{"formula": "β-RuTa", "experiment": "volume = 16.19 Å³/atom (diffraction)", "xc": "r²SCAN", "V/N [Å3/atom]": 16}
{"formula": "HgPbSe2", "sg": "P4/mmm", "xc": "vdW-DF2", "V/N [Å3/atom]": 31}
{"formula": "HfCdO₃", "sg": "#161", "xc": "SevenNet-0 (machine-learned potential)", "V/N [Å3/atom]": 13}
{"formula": "GeHfO3", "sg": "Pm-3m", "xc": "SevenNet-l3i5 (machine-learned potential)", "V/N [Å3/atom]": 14}
{"formula": "Os₂Hf", "sg": "#194", "case": "+1.5% [112̄0] uniaxial strain", "xc": "PBE", "V/N [Å3/atom]": 17}
{"formula": "CoRu₅", "sg": "#164", "xc": "MACE-MPA-0 (machine-learned potential)", "V/N [Å3/atom]": 13}
{"formula": "Sn₂Sb₂Se₅", "sg": "#8", "case": "-3% [100] uniaxial strain", "xc": "SevenNet-0 (machine-learned potential)", "V/N [Å3/atom]": 29}
{"formula": "AlScIn₂N₄", "sg": "#8", "case": "+1% [100] uniaxial strain", "xc": "PET-OMat-S (machine-learned potential)", "V/N [Å3/atom]": 14}
{"formula": "TiZr₂HfO₈", "sg": "#8", "case": "at 4 gigapascals", "xc": "PET-MAD-S 1.6 (machine-learned potential)", "V/N [Å3/atom]": 13}
{"formula": "ScBiSe₂Te", "sg": "#160", "xc": "LDA", "V/N [Å3/atom]": 27}
{"formula": "SnSi₂O₆", "sg": "#5", "xc": "rigid-ion Morse (force field)", "remark": "doubtful: it relaxed to a cell whose proportions differ from the given one's by over 8%", "V/N [Å3/atom]": 15}
{"formula": "Sn₂InAu₂Ag₃", "sg": "#6", "case": "-2.4% [001] uniaxial strain", "xc": "PBEsol", "V/N [Å3/atom]": 20}
{"formula": "HgS", "sg": "P63mc", "experiment": "HgS (F-43m): volume = 25.05 Å³/atom (diffraction)", "xc": "PET-OMat-S+D3(BJ) (machine-learned potential)", "V/N [Å3/atom]": 26}
{"formula": "γ-CuCl", "experiment": "volume = 19.90 Å³/atom (diffraction)", "xc": "MS2", "V/N [Å3/atom]": 19}
{"formula": "Ge2Y2Te5", "sg": "P-3m1", "case": "-1.5% uniaxial strain along [1-100]", "xc": "rev-vdW-DF2", "V/N [Å3/atom]": 31}
{"formula": "ZrN", "sg": "P63/mmc", "experiment": "ZrN (Fm-3m): volume = 11.99 Å³/atom (diffraction)", "xc": "PBEsol", "V/N [Å3/atom]": 12}
{"formula": "Sr2AlSbO6", "sg": "Fm-3m", "xc": "PBE", "V/N [Å3/atom]": 12}
{"formula": "α-Si₃N₄", "experiment": "volume = 10.49 Å³/atom (diffraction)", "xc": "GFN1-xTB (tight binding)", "V/N [Å3/atom]": 11}
{"formula": "Co₈W₃Ti", "sg": "#115", "xc": "r²SCAN", "remark": "doubtful", "V/N [Å3/atom]": 12}
{"formula": "AlGaInP₃", "sg": "#156", "xc": "PET-OMat-S (machine-learned potential)", "V/N [Å3/atom]": 23}
{"formula": "A15 PtNb₃", "case": "under biaxial strain of -3% in the (111) plane", "experiment": "unstrained PtNb3 (Pm-3n): volume = 16.96 Å³/atom (diffraction)", "xc": "r²SCAN", "V/N [Å3/atom]": 17}
{"formula": "Pd₈CoFe₃", "sg": "#10", "xc": "EAM (force field)", "V/N [Å3/atom]": 14}
{"formula": "AlGaAsSb", "sg": "#25", "xc": "MACE-MPA-0 (machine-learned potential)", "V/N [Å3/atom]": 27}
{"formula": "Y2Bi2PCl", "sg": "P3m1", "xc": "r2SCAN+rVV10", "V/N [Å3/atom]": 29}
{"formula": "HfTiO4", "sg": "R-3m", "xc": "SevenNet-l3i5 (machine-learned potential)", "V/N [Å3/atom]": 10}
{"formula": "zinc-blende GaAs", "sg": "F-43m", "case": "-1.5% biaxial strain in the (001) plane", "experiment": "unstrained GaAs (F-43m): volume = 22.59 Å³/atom (diffraction)", "xc": "optB88-vdW", "V/N [Å3/atom]": 23}
{"formula": "InGaAsSb", "sg": "#25", "xc": "PBE", "V/N [Å3/atom]": 30}
{"formula": "GaAlNSb", "sg": "R3m", "case": "at 2 GPa", "xc": "PBE+D4", "V/N [Å3/atom]": 17}
{"formula": "Ni₃PdGeSi₃", "sg": "#6", "xc": "PET-OMat-S (machine-learned potential)", "V/N [Å3/atom]": 13}
{"formula": "Pd₅CuP₂As₂", "sg": "#42", "xc": "PBEsol", "V/N [Å3/atom]": 17}
{"formula": "In₂B₄N₅As", "sg": "#8", "xc": "rVV10", "V/N [Å3/atom]": 15}
{"formula": "Ho2Mn9B4C2", "sg": "P6/mmm", "xc": "PBE", "V/N [Å3/atom]": 12}